Formula; Space group; System; Method; Average volume per atom [Å3/atom]; experiment
Sn4SiGe3; R3m; -1.5% uniaxial strain along [0001]; DFT (PBEsol); 28.0; -
monoclinic Mg3Se2S; Pm; -; PET-OMAD-S (machine-learned potential); 24.9; -
Fe3Ge; Pm-3m; +2% biaxial strain in the (001) plane; MACE-MPA-0 (machine-learned potential); 12.3; unstrained Fe3Ge (P63/mmc): volume = 12.21 Å³/atom (diffraction)
Hf6AlGa2N3; C2/m; -; PET-MAD-S 1.6 (machine-learned potential); 15.6; -
monoclinic ordered Ba0.5Sr2.5Au2Zn2As4; C2/m; at 1.5 GPa; DFT (PBEsol); 23.2; -
tetragonal Ga-Sn-Bi compound GaSnBi; I4mm; -1% biaxial strain in the (100) plane; PET-OMAD-S (machine-learned potential); 24.9; -
monoclinic H2CdF4; C2/m; -; DFT (PBEsol); 10.6; -
orthorhombic calcium silver aluminum selenide (CaAg2AlSe4); I222; -; DFT (PBEsol); 23.0; -
rhombohedral ordered Ba0.5Ca0.5Se0.5Te0.5; R3m; -; DFT (PBEsol); 33.0; -
monoclinic SnCd2STe2; C2/m; -; DFT (PBEsol); 25.9; -
SrYAuS3; Cmcm; -; MACE-MPA-0+D3(BJ) (machine-learned potential); 22.0; -
hexagonal Cu-Al-Sn compound Cu10AlSn; P-62m; -; DFT (PBEsol); 12.4; -
Sr4ZnCdGe4O2S12; P-4; -; MACE-MPA-0 (machine-learned potential); 24.5; -
monoclinic ordered Sc0.375Ga0.125Al0.5N; Cm; +2% biaxial strain in the (010) plane; DFT (r2SCAN); 12.2; -
B2 BaS; -; at 1.5 GPa; hybrid DFT (HSE06); 27.1; BaS (Fm-3m) at ambient pressure: volume = 32.58 Å³/atom (diffraction)
rhombohedral Mg3Hg4STe6; R3m; -; DFT (r2SCAN); 33.1; -